First-principles data

We ran HSE06 on Cd2 F2 O3 Si1 (space group Cmc21) and found that its V/N is 13 Å³ per atom.
We ran r2SCAN on SiO2 (space group I-42d) and found that its V/N is 11 Å³ per atom. Experiment gives SiO2 (P3121) a volume of 12.58 Å³/atom (diffraction).
When As6 O4 Se5 (space group Pmn21) is calculated with r2SCAN+rVV10, the compression modulus is 17 GPa.
We ran r2SCAN on Nd1 O4 Pa1 (space group R-3m) and found that its V/N is 14 Å³ per atom.
We ran r2SCAN+rVV10 on the (11-20) Ca1 F6 Sn1 surface (space group P-31c) (against: CdTe) (remark: about 0.8 eV more on a face of like energy) and found that its E_vac − E_VBM (semilocal DFT) is 10.63 eV and its depth of the conduction band minimum below the vacuum level in semilocal DFT is 4.34 eV.
When Cd2ZnBeSe4 (space group Pmn21) is calculated with r2SCAN, the compression modulus is 60 GPa.
We ran r2SCAN on the (10-1) surface of Sc2Zr7N10 (space group C2/m) and found that its surface energy per unit area is 1.4 J m-2.
We ran HSE06 with spin-orbit coupling where it matters, at 300 K on orthorhombic magnesium germanium nitride (space group Pna21) (carriers: holes) and found that its m*_DOS,h (HSE06) is 1.52 m_0.
We ran r2SCAN on Zr2TaCN2 (space group I4/mmm) and found that its net spin moment is 0.0 μB/atom.
When Co1 N2 W1 (space group P63/mmc) is calculated with r2SCAN, the density ρ is 11.65 g cm⁻³, the energy relative to the most stable decomposition products is -4 meV/atom, the E_coh is 5.92 eV per atom and the DOS at the Fermi level is 0.01 per eV per atom.
When F1 H1 Mg9 O11 Zn2 (space group R-3m) is calculated with r2SCAN+rVV10, without spin-orbit coupling, over all directions, the electron effective mass is 0.51 m_0.
When Br6 Cd3 Sb2 (space group R-3m) is calculated with vdW-DF3-opt2, the V/N is 30 Å³ per atom.
When the (1 0 0) Be1 Cu2 S2 Se2 Si1 surface (space group C2) (slab: large) is calculated with the study of adsorption in HSE06+D4 (starting from r2SCAN's structures), the E_ads of CO (HSE06+D4) is -0.87 eV.
We ran r2SCAN+rVV10, against HSE06's band edges on a Li atom occupying a Be lattice site in Be1 Cs1 Rb1 Si1 Te4 (space group C2) and found that its energy of the defect's acceptor level (E_VBM = 0) is 0.51 eV and its ionisation energy of the defect's deepest level with respect to the closer band edge is 0.51 eV.
When the (11-22) surface of W5N6 (space group P63/mcm) is calculated with r2SCAN+rVV10, the surface energy per unit area is 3.1 J m-2.
We ran r2SCAN on B3 K1 Rh6 (space group P-62m) and found that its calculated bandgap energy is 0.0 eV.
When Co5 Eu1 P3 (space group Cmcm) is calculated with r2SCAN, the formation enthalpy is -0.7 eV per atom.
We ran HSE06 on In2Ta4O11 (space group R-3c) and found that its V/N is 13 Å³ per atom.
When Nb1 O6 Sr2 Tl1 (space group P21/c) is calculated with PBEsol, the shear modulus is 56 GPa and the E-modulus is 149 GPa.
When the (0001) Pd2 Te3 surface (space group R-3m) is calculated with RPBE, the DFT-RPBE adsorption energy E_ads of H is 0.56 eV.
We ran r2SCAN on the (20-21) Hf3 N8 Nb4 surface (space group P63/mmc) and found that its surface energy per unit area is 2.5 J m-2.
When Co6 Fe5 Mn1 (space group Immm) is calculated with r2SCAN, the compression modulus is 200 GPa.
We ran r2SCAN+rVV10 on barium fluorogermanate (space group R-3) and found that its stabilisation energy of the self-trapped hole relative to the delocalised hole is 1.46 eV, its hole polaron level depth (ε_pol − E_VBM) is 3.66 eV and its hole polaron hopping barrier is 0.05 eV.
When Ga1 Li1 Mg2 N4 Sr2 (space group C2/m) is calculated with r2SCAN, the ε_elec from r2SCAN is 5.59.
When Hf2ReIr (space group Amm2) is calculated with r2SCAN, the formation enthalpy is -0.4 eV per atom.
When boron monoarsenide (space group P63mc) is calculated with r2SCAN+rVV10, the formation enthalpy is -0.1 eV per atom.
When Ca1 F6 Hg1 Rb2 (space group R3) is calculated with r2SCAN, the density ρ is 4.42 g cm⁻³, the energy relative to the most stable decomposition products is 48 meV/atom and the E_coh is 3.83 eV per atom.
When Mn1 Ni1 (space group P4/nmm) is calculated with r2SCAN, for its lowest face, the γs is 1.75 J m-2 and the workfunction ϕ is 3.67 eV.
When the (0001) In2 N1 Sc2 surface (space group R-3m) is calculated with r2SCAN, the surface energy per unit area is 0.7 J m-2.
We ran HSE06 on Al1 Ca1 Lu1 O4 (space group Pnma) and found that its formation enthalpy is -3.3 eV per atom.
When V5W4S (space group Cmcm) is calculated with r2SCAN, the V/N is 14 Å³ per atom.
We ran r2SCAN on HfPt6Ag (space group P4/mmm) and found that its formation enthalpy is -0.6 eV per atom.